DFT results

[EAM (force field)] bcc Fe (Im-3m): volume per atom = 11.8 A^3/atom [experiment: volume = 11.84 Å³/atom (diffraction)]
[PBE+D3(BJ)] Se (selenium) (P3_121), ε_[0001] = +1%, uniaxial: computed minimum direct band gap = 0.415 eV [experiment: unstrained Se (P3221): smallest direct gap = 1.95 eV (at an unstated temperature)]